Calculated properties

In the lab, MgSiO3 (Pbca) shows a Poisson's ratio of 0.215 (295 K, Voigt-Reuss-Hill average of measured elastic constants). In the lab, MgSiO3 (orthorhombic perovskite, Pnma) shows a shear modulus of 184 GPa. In the lab, MgSiO3 (phase not stated) shows a Young's modulus of 90 GPa (ceramic). SevenNet-0+D3(BJ) (machine-learned potential) predicts that MgSiO3 [P21/m] has a Hill shear modulus of 44.38 GPa, a polycrystalline Young's modulus (Hill) of 109.2 GPa and a Poisson's ratio (Hill) of 0.230.
DFT (PBEsol) predicts that the sodium silver hafnium sulfide NaAg$_{3}$HfS$_{4}$ [#215] (+1.12% shear, axes [001] and [110]) has a total (electronic + ionic) dielectric constant of 7.1.